Computed values

InPd4Sb3 (Imm2)
functional: DFT (r2SCAN)
heat of formation: -0.5 eV/atom

Ga₆N₃PAs₂ (P31m, No. 157)
functional: hybrid DFT (HSE06)
remark: doubtful: it includes the strain energy of another functional's geometry
heat of formation: -0.2 eV/atom

Cu₄ZnCdPb₂Te₈ (Amm2, No. 38)
functional: DFT (PBEsol)
heat of formation: -0.1 eV/atom

FeCoNi₆B₄ (Amm2, No. 38)
functional: DFT (r2SCAN)
remark: doubtful: it includes the strain energy of another functional's geometry
heat of formation: -0.2 eV/atom

Na4AlGa3P4H4 (Cm)
functional: PBEsol+D3
remark: doubtful: it includes the strain energy of another functional's geometry
heat of formation: -0.5 eV/atom

TiSn₂S₂Se₄ (C2/m, No. 12)
functional: rVV10
heat of formation: -0.6 eV/atom

HfSeTe (P3̄m1, No. 164), nanosheet, 1 layer
functional: r²SCAN+rVV10
remark: doubtful: it includes the strain energy of another functional's geometry
heat of formation: -1.2 eV/atom

BaAlNbO₅ (C2/c, No. 15)
functional: DFT (r2SCAN)
heat of formation: -3.2 eV/atom

Pt3Se4Te2 (Cm)
functional: rVV10
heat of formation: -0.3 eV/atom

Ba₂Sr₆Au (Fm3̄m, No. 225)
functional: DFT (r2SCAN)
heat of formation: -0.2 eV/atom

CsPS₃ (Immm, No. 71)
functional: DFT (r2SCAN)
heat of formation: -0.9 eV/atom

CaPtGe (P2₁/c, No. 14)
functional: mBEEF
remark: doubtful: it includes the strain energy of another functional's geometry
heat of formation: -1.0 eV/atom

SrAgAlGa₅ (P4mm, No. 99)
functional: DFT (PBEsol)
heat of formation: -0.3 eV/atom

In₅Al (Cmmm, No. 65)
functional: hybrid DFT (HSE06)
remark: doubtful: it includes the strain energy of another functional's geometry
heat of formation: 0.1 eV/atom

YPd₅Sn (P4/mmm, No. 123)
functional: rMS-RPBEl
remark: doubtful: it includes the strain energy of another functional's geometry
heat of formation: -0.7 eV/atom

Pd3Tl2Se2 (R-3m)
functional: PET-OMAD-S (machine-learned potential)
heat of formation: -0.4 eV/atom

MnCo₂Sn (P4/mmm, No. 123)
functional: DFT (r2SCAN)
remark: doubtful: it includes the strain energy of another functional's geometry
heat of formation: -0.1 eV/atom
experiment: MnCo2Sn (Fm-3m): formation enthalpy = -62.41 kJ/mol (powder, 298 K, high-temperature direct synthesis calorimetry)

Fe₄RuCo₄Ni (Pm, No. 6)
functional: MACE-MPA-0 (machine-learned potential)
heat of formation: 0.1 eV/atom

MoInO4 (P21/c)
functional: BLYP
remark: doubtful: it includes the strain energy of another functional's geometry
heat of formation: -1.8 eV/atom

Sr₂MgZn (P4/mmm, No. 123)
functional: DFT (LDA)
remark: doubtful: it includes the strain energy of another functional's geometry
heat of formation: -0.1 eV/atom

Mn₄Al₃Ga₉ (P2/m, No. 10)
functional: MACE-MPA-0 (machine-learned potential)
heat of formation: -0.2 eV/atom

ScAu₅ (P6̄2m, No. 189)
functional: DFT (PBEsol)
heat of formation: -0.4 eV/atom

Mn4VPtC2 (Immm)
functional: MACE-MPA-0 (machine-learned potential)
remark: doubtful: it relaxed to a cell whose proportions differ from the given one's by over 8%
heat of formation: -0.2 eV/atom

Al5P2Sb3 (I-4m2)
functional: SevenNet-l3i5 (machine-learned potential)
heat of formation: -0.3 eV/atom

CaMgS₂ (Cmcm, No. 63)
functional: rev-vdW-DF2
remark: doubtful: it includes the strain energy of another functional's geometry
heat of formation: -1.9 eV/atom

LaYSc₈Ni₁₀ (I4/mmm, No. 139)
functional: DFT (r2SCAN)
heat of formation: -0.4 eV/atom

AgHg₂GaS₂Se₂ (Cm, No. 8)
functional: hybrid DFT (HSE06)
heat of formation: -0.4 eV/atom

PtCu₈ (I4/mmm, No. 139)
functional: hybrid DFT (HSE06)
remark: doubtful: it includes the strain energy of another functional's geometry
heat of formation: -0.1 eV/atom

TaAu₄ (I4/mmm, No. 139)
functional: hybrid DFT (HSE06)
remark: doubtful: it includes the strain energy of another functional's geometry
heat of formation: 0.0 eV/atom

Ca₈RhAg₂ (C2/m, No. 12)
functional: SOGGA
remark: doubtful: it includes the strain energy of another functional's geometry
heat of formation: -0.1 eV/atom

Zr₅C₄ (R3̄m, No. 166)
functional: r²SCAN-L
remark: doubtful: it includes the strain energy of another functional's geometry
heat of formation: -0.9 eV/atom

HfZrIr₃W (R3m, No. 160)
functional: MACE-MPA-0 (machine-learned potential)
heat of formation: -0.7 eV/atom